1. YInTe3 in Cmc21, #36: r2SCAN+rVV10 theoretical least direct gap 1.07 eV
2. raspite (lead(II) tungstate): hybrid DFT (HSE06) theoretical least direct gap 3.94 eV [experimental value: optical gap 3.75 eV (6 K, exciton band from reflectance with Kramers-Kronig analysis)]
3. MgGa2O4 (magnesium gallate) in P21/c, #14: hybrid DFT (HSE06) theoretical least direct gap 4.51 eV
4. beta-NaFeO2-type lithium indium sulfide: hybrid DFT (HSE06) theoretical least direct gap 3.36 eV [experimental value: band gap 3.56 eV (295 K, optical transmittance)]
5. BaSrCaWO6 in Cm, #8: hybrid DFT (HSE06) theoretical least direct gap 4.56 eV, theoretical band gap with spin-orbit coupling 4.54 eV, density 6.31 g/cm³, energy above competing phases 13 meV/atom
6. SmCuO2 in R-3m: hybrid DFT (HSE06) (remark: 4f levels left out) theoretical least direct gap 3.91 eV, theoretical band gap with spin-orbit coupling 3.75 eV
7. Sr2HfS4 in Pbam, #55: hybrid DFT (HSE06) theoretical least direct gap 2.39 eV, theoretical band gap with spin-orbit coupling 2.38 eV
8. Ag2In2Te3S in C2, #5: hybrid DFT (HSE06) theoretical least direct gap 1.06 eV, theoretical band gap with spin-orbit coupling 0.91 eV
9. Tl2BeCl4 in P21/m: hybrid DFT (HSE06) theoretical least direct gap 4.61 eV, theoretical band gap with spin-orbit coupling 4.28 eV
10. Mg2ZnAs2 in P3m1, #156: DFT (r2SCAN) theoretical least direct gap 1.18 eV
11. Ag2MgGeTe4 in I-4: hybrid DFT (HSE06) theoretical least direct gap 1.11 eV
12. Sr3WO6 in P21/c: hybrid DFT (HSE06) theoretical least direct gap 4.79 eV, theoretical band gap with spin-orbit coupling 4.56 eV, density 6.13 g/cm³, energy above competing phases -27 meV/atom
13. BaLaGaO4 in P212121, #19: hybrid DFT (HSE06) theoretical least direct gap 5.70 eV, density 6.35 g/cm³, energy above competing phases -1 meV/atom
14. ScIn3Te6 in R3, #146: r2SCAN+rVV10 theoretical least direct gap 0.43 eV
15. AgCuHgSnTe4 in I-4, #82: hybrid DFT (HSE06) theoretical least direct gap 0.32 eV, density 6.47 g/cm³, energy above competing phases 0 meV/atom
16. Pb15CuS48 in Cm, #8: hybrid DFT (HSE06) theoretical least direct gap 1.06 eV
17. perovskite YGaO3 in Pnma, #62: hybrid DFT (HSE06) theoretical least direct gap 5.75 eV, theoretical band gap with spin-orbit coupling 5.75 eV
18. Y2Mo3O12 (yttrium molybdate) in C2/c, #15: hybrid DFT (HSE06) theoretical least direct gap 4.68 eV, theoretical band gap with spin-orbit coupling 4.63 eV [experimental value: Y2Mo3O12 (phase not stated): optical gap 4.1 eV (undoped, sol-gel sample, absorbs water, optical absorption)]
19. Rb2CaF4 in I4/mmm, #139: hybrid DFT (HSE06) theoretical least direct gap 8.08 eV
20. AgIn2AlSb2Te2 in P-4m2, #115: hybrid DFT (HSE06) theoretical least direct gap 0.83 eV, theoretical band gap with spin-orbit coupling 0.62 eV
21. MgHg2CdTe4 in I-42m, #121: hybrid DFT (HSE06) theoretical least direct gap 1.11 eV
22. Zr2CoCuSn2 in I-42d: r2SCAN+rVV10 theoretical least direct gap 0.77 eV, theoretical band gap with spin-orbit coupling 0.49 eV
23. CdAlSbSe in R3m, #160: r2SCANh theoretical least direct gap 1.38 eV, density 4.90 g/cm³, energy above competing phases -29 meV/atom
24. CsTmHgS3 in Cmcm, #63: hybrid DFT (HSE06) (remark: 4f levels left out) theoretical least direct gap 3.06 eV, theoretical band gap with spin-orbit coupling 3.04 eV